Calculated properties

1. cubic gallium nitride: BEEF-vdW (remark: without LO-TO splitting) highest Γ-point phonon frequency 512 cm^-1; vs experimental value: highest zone-centre phonon = 552 cm⁻¹
2. rock-salt lanthanum monoselenide [Fm-3m]: revPBE+D3 E_f -2.04 eV atom⁻¹; vs experimental value: formation enthalpy = -2.065 eV/atom (298.15 K, derived from measured atomisation enthalpy, Knudsen effusion mass spectrometry)
3. antifluorite sodium selenide [Fm-3m]: B3LYP average volume per atom 26.8 Å³ per atom; vs experimental value: volume = 26.31 Å³/atom (diffraction)
4. AlVTe2O8 [P21/c]: optB88-vdW unit-cell parameter a 7.939 Å, unit-cell edge length b 4.842 Å, c-axis length 17.683 Å, angle β between lattice vectors a and c 113.21 deg; vs experimental value: a = 7.935 Å (298 K, X-ray diffraction, on the paper's own axes)
5. rhombohedral Bi2Se3 [R-3m], on the r2SCAN+rVV10 structure: AFQMC atomisation energy per atom 3.04 eV atom⁻¹; vs experimental value: cohesive energy = 2.62 eV per atom (heats of formation)
6. Bi2ZnB2O7 (bismuth zinc oxyborate) [Pba2]: B3LYP theoretical band gap E_g 4.19 eV; vs experimental value: Bi2ZnB2O7 (phase not stated): band gap = 3.03 eV
7. Ca3Ga3TaSi2O14 [P321]: r2SCAN0 high-frequency relative permittivity 3.03
8. rock-salt strontium oxide: RPBE unit-cell parameter a 5.257 Å; vs experimental value: a = 5.16 Å (powder, X-ray diffraction)
9. γ-Ge3N4 [Fd-3m]: revPBE+D3 average volume per atom 10.0 Å³ per atom
10. IrSi3 (iridium trisilicide) [P63mc]: revPBE+D3 E_f -0.01 eV atom⁻¹
11. rock-salt lead sulfide: B3LYP bulk modulus B 52 GPa; vs experimental value: bulk modulus = 58.6 GPa (295 K, Voigt-Reuss-Hill average of measured elastic constants)
12. CaSiN2 (calcium silicon nitride) [Pbca]: r²SCAN atomisation energy per atom 5.52 eV atom⁻¹
13. Na2In2GeS6 [Cc]: BLYP E_f -0.81 eV atom⁻¹
14. cubic ZrO2 [Fm-3m]: LDA theoretical band gap E_g 3.35 eV; vs experimental value: band gap = 5.8 eV (cubic fluorite, indirect)
15. chalcopyrite zinc tin phosphide: HSE06+D3 unit-cell parameter a 5.595 Å, c-axis length 11.200 Å; vs experimental value: a = 5.65, c = 11.3 Å (chalcopyrite, 298 K)
16. rock-salt lithium fluoride: GGA-PBEsol theoretical band gap E_g 9.05 eV; vs experimental value: band gap = 13.6 eV (direct)
17. bromellite (beryllium oxide): r2SCAN+D4 average volume per atom 6.8 Å³ per atom; vs experimental value: volume = 6.90 Å³/atom (diffraction)
18. half-Heusler ZrNiSn [F-43m]: optB88-vdW elastic stiffness coefficient c33 233 GPa, elastic stiffness coefficient c44 65.8 GPa, elastic stiffness coefficient c66 65.8 GPa
19. uvarovite (Ca3Cr2Si3O12): r2SCAN+U m_spin(Cr) 2.46 μB
20. In4Te3 (tetraindium tritelluride) [Pnnm]: PBE+D3 theoretical band gap E_g 0.11 eV; vs experimental value: band gap = 0.48 eV
21. K2NiF4-type distrontium ruthenate: rev-vdW-DF2 theoretical band gap E_g 0.00 eV
22. KPb2Cl5 (potassium lead chloride) [P21/c]: revPBE+D3 (remark: it relaxed far from the starting structure) unit-cell parameter a 8.886 Å, unit-cell edge length b 7.911 Å, c-axis length 12.521 Å, angle β between lattice vectors a and c 90.04 deg
23. huntite-type gadolinium iron borate: r2SCAN+U (remark: in its own antiferromagnetic order) net magnetization 0.00 μB/atom
24. colquiriite-type LiSAF: GGA-PBE average volume per atom 13.2 Å³ per atom
25. rock-salt AgCl [Fm-3m]: RPBE unit-cell parameter a 5.768 Å; vs experimental value: a = 5.558 Å (rock salt)
26. DyVO4 (dysprosium vanadate) [I41/amd], at the r2SCAN geometry: HISS (remark: 4f levels left out) theoretical band gap E_g 5.20 eV; vs experimental value: band gap = 3.72 eV (powder, diffuse reflectance)
27. antifluorite magnesium germanide: optB88-vdW theoretical minimum direct band gap 1.07 eV; vs experimental value: smallest direct gap = 1.64 eV
28. V6O13 (hexavanadium tridecaoxide) [C2/m]: vdW-DF3-opt2 unit-cell parameter a 11.867 Å, unit-cell edge length b 3.665 Å, c-axis length 10.101 Å, angle β between lattice vectors a and c 100.75 deg; vs experimental value: a = 11.922, b = 3.68, c = 10.138 Å (on the paper's own axes)
29. Sb2O3 [Fd-3m]: r2SCAN+D3 theoretical band gap E_g 3.51 eV; vs experimental value: band gap = 4.2 eV (senarmontite)
30. KEuSiS4 [P21]: revPBE theoretical band gap E_g 0.00 eV; vs experimental value: band gap = 1.72 eV
31. sillenite-type bismuth silicon oxide: r2SCAN+rVV10 elastic stiffness coefficient c33 142 GPa, elastic stiffness coefficient c44 27.2 GPa, elastic stiffness coefficient c66 27.2 GPa; vs experimental value: C44 = 24.7 GPa
32. 1T-vanadium diselenide: optB88-vdW unit-cell parameter a 3.374 Å, c-axis length 6.213 Å; vs experimental value: a = 3.356, c = 6.104 Å (1T trigonal, powder X-ray diffraction)